DFT results

formula & symmetry & system & method & remark & result & observed \\
\hline
trigonal B$_3$Al$_3$PSb$_5$ & P3m1, no. 156 & - & PW91 & - & density of states within about 0.4 eV of the Fermi level 0.101 states/eV per atom & - \\
orthorhombic HfZrO$_4$ & Cmmm, no. 65 & ε_[001] = +3%, uniaxial & HSE06@PBE & - & calculated band gap 5.54 eV & - \\
orthorhombic In$_2$Ga$_2$AlSb$_5$ & C222, no. 21 & - & DFT-r2SCAN & - & hole mass (harmonic mean over directions) 0.066 m_e; energy relative to the C2 order 0.301 meV/atom & - \\
Bi$_2$Ga$_2$SeTe$_2$S$_3$ & - & sheet & r2SCAN+rVV10 & - & calculated band gap 0.54 eV & - \\
trigonal CuSb$_2$GaTe$_5$ & P3m1, no. 156 & biaxially strained by +3.6% in the (0001) plane & PBE+D3(BJ) & - & volume 27.6 Å³/atom & - \\
orthorhombic ZnSiN$_2$ & - & ε_[100] = -0.75%, uniaxial & DFT-PBE & - & calculated band gap 3.61 eV & - \\
cubic CoGe & F-43m, no. 216 & - & DFT-PBEsol & - & density 6.255 g/cm³; mean distance to the nearest neighbour 2.247 Å; lattice constant a 5.189 Å; shortest distance from Co to another atom 2.247 Å & CoGe (Ni3Sn4 type, C2/m): density 8.24 g/cm³ (pycnometric) \\
monoclinic CoNiAl$_2$ & P2/m, no. 10 & biaxially strained by +0.75% in the (010) plane & DFT-PBEsol & - & volume 12.2 Å³/atom & - \\
cubic CsCr$_2$O$_6$ & Fd-3m, no. 227 & lattice parameters set to CsMo$_2$O$_6$ values & optB86b-vdW & - & density of states within about 0.4 eV of the Fermi level 0.480 states/eV per atom; spin polarisation near the Fermi level 76.32 %; largest spin moment on one atom 0.685 μB & - \\
tetragonal SnTiO$_3$ & - & - & DFT-PBEsol & - & volume 12.9 Å³/atom & - \\
tetragonal InGa$_2$Al$_5$N$_8$ & P-42m, no. 111 & - & PET-MAD-S 1.6 (machine-learned potential) & - & volume 11.2 Å³/atom & - \\
wurtzite CdS & - & biaxially strained by -1.2% in the (0001) plane & DFT-PBEsol & - & calculated smallest direct gap 1.064 eV & unstrained CdS (wurtzite, P63mc): band gap 2.42 eV (at Γ) \\
Hf2ZrTi2O10 & R3m & - & DFT-PBEsol & - & volume 10.0 Å³/atom & - \\
monoclinic BiVTe$_4$ & P2/m, no. 10 & (001) biaxial strain, ε$_∥$ = -3.6%, ε$_⊥$ = 0 & DFT-PBEsol & - & mean distance to the nearest neighbour 2.718 Å; shortest distance from Te to its first shell of neighbours 2.649 Å; longest distance from Te to its first shell of neighbours 2.660 Å & - \\
trigonal Mo$_3$TaS$_6$Se$_2$ & P3m1, no. 156 & biaxially strained by -1.5% in the (0001) plane & GFN1-xTB (tight binding) & doubtful: it relaxed to a cell whose proportions differ from the given one's by over 8% & volume 17.6 Å³/atom & - \\
rock-salt YS & Fm-3m & - & PET-MAD-S 1.6 (machine-learned potential) & - & formation energy -2.31 eV/atom & - \\
MgCdSn2Se4 & Cmmm & +1.6% uniaxial strain along [001] & SevenNet-l3i5 (machine-learned potential) & - & volume 25.1 Å³/atom & - \\
tetragonal ZrTiO$_4$ & I-4m2, no. 119 & - & DFT-PBE & - & volume 13.1 Å³/atom & - \\
orthorhombic ReMoO$_6$ & Cmmm, no. 65 & - & DFT-PBE & - & volume 15.0 Å³/atom & - \\
tetragonal CoNi$_3$Si$_8$ & P4/mmm, no. 123 & applied [110]–[001] shear of +2.25% & DFT (LDA) & - & density of states within about 0.4 eV of the Fermi level 0.193 states/eV per atom; energy relative to the unstrained cell 2.247 meV/atom; shear stress 2.572 GPa & - \\
ScGaAl2N4 & Pm & +2.25% uniaxial strain along [010] & DFT-PBEsol & - & longest distance from Sc to its first shell of neighbours 2.131 Å; mean transverse strain -0.670 % & - \\
orthorhombic Mn$_2$PtNi$_5$ & Pmmm, no. 47 & - & DFT-PBEsol & - & magnetic moment 1.13 μB/atom & - \\
orthorhombic Sb$_2$Te$_3$ & Pnma, no. 62 & - & r2SCAN+D3(BJ) & doubtful: it includes the strain energy of another functional's geometry & formation energy -0.09 eV/atom & Sb2Te3 (rhombohedral, R-3m): formation enthalpy -56.5 kJ/mol (298 K) \\
orthorhombic FeCoAs$_2$ & Pmn2$_1$, no. 31 & - & DFT-r2SCAN & doubtful & density of states within about 0.2 eV of the Fermi level 0.294 states/eV per atom & - \\
monoclinic SbAl$_2$PAs$_2$ & Cm, no. 8 & - & PBE+D3 & - & volume 25.5 Å³/atom & - \\
cubic FePd & Pm-3m, no. 221 & - & DFT-PBEsol & not the ground state; without LO-TO splitting & highest zone-center phonon 181 cm-1 & - \\
HgGa2S4 & Ama2 & +2.4% biaxial strain in the (001) plane, other dimensions held & DFT-PBE & - & calculated band gap 0.63 eV & unstrained HgGa2S4 (I-4): band gap 2.84 eV (single crystal, photoelectric measurements) \\
trigonal Al$_8$Te$_4$Se$_3$S & P3m1, no. 156 & biaxially strained by -3.6% in the (0001) plane & PBE+D3(BJ) & - & hole mass (harmonic mean over directions) 0.311 m_e; energy relative to the unstrained cell 23.94 meV/atom; mean in-plane stress, positive in tension -4.090 GPa & - \\
HfTaC2 & P2/m & - & DFT-PBE & - & volume 11.8 Å³/atom & - \\
fcc Y & Fm-3m, no. 225 & - & DFT-r2SCAN & - & volume 33.2 Å³/atom & Y (P63/mmc): volume 33.18 Å³/atom (diffraction) \\
tetragonal NbAl$_2$ & I4/mmm, no. 139 & at a pressure of 3 GPa & DFT-PBEsol & - & change in volume -2.184 % & - \\
Tl2Ga2SeTe3 & Fmm2 & -0.75% uniaxial strain along [100] & MACE-MPA-0 (machine-learned potential) & - & volume 31.5 Å³/atom & - \\